Calculated properties

FeNiP (space group P-62m) by r²SCAN -> shear modulus 90 GPa, Young's modulus 236 GPa
rutile SnO2 (space group P42/mnm) by r2SCAN+rVV10 -> shear modulus 98 GPa, Young's modulus 256 GPa; vs experiment: shear modulus = 98 GPa (polycrystal, 293 K), Young's modulus = 262 GPa (single crystal, Voigt-Reuss-Hill average of ultrasonic elastic constants)
cubic lanthanum titanium trioxide, spin-restricted by PBE -> shear modulus 64 GPa, Young's modulus 171 GPa
Cd2Ni (space group P4/mmm) by r²SCAN -> shear modulus 38 GPa, Young's modulus 100 GPa
NiLaP (space group P-6m2) by r²SCAN -> shear modulus 54 GPa, Young's modulus 139 GPa
CrHfB4 (space group Cmmm) by PBE -> shear modulus 213.4 GPa, Young's modulus 502 GPa
PdBaB2O5 (space group C2) by r²SCAN -> shear modulus 21 GPa, Young's modulus 55 GPa
Sn2PtFeTa2 (space group R3m), spin-restricted by r²SCAN -> shear modulus 81 GPa, Young's modulus 212 GPa
rhombohedral sodium niobate (space group R3c) by r²SCAN -> shear modulus 53 GPa, Young's modulus 138 GPa
Ni3AgAs2Se2 (space group P-3m1), no spin by r²SCAN -> shear modulus 20 GPa, Young's modulus 57 GPa
ScNi4Sn (space group F-43m) by r²SCAN -> shear modulus 65.9 GPa, Young's modulus 175 GPa
oP10-chromium tetraboride by PBE -> shear modulus 263.2 GPa, Young's modulus 596 GPa
ZnNiFe4B4 (space group Pmm2) by r²SCAN -> shear modulus 128 GPa, Young's modulus 319 GPa
FeAc2LiO6 (space group Fm-3m) by r2SCAN+U -> shear modulus 90.9 GPa, Young's modulus 227 GPa
MgV2O4 (space group I41/a) by r2SCAN+U -> shear modulus 71 GPa, Young's modulus 187 GPa
Fe2SmSiC (space group Cmcm) by PBE -> shear modulus 65 GPa, Young's modulus 172 GPa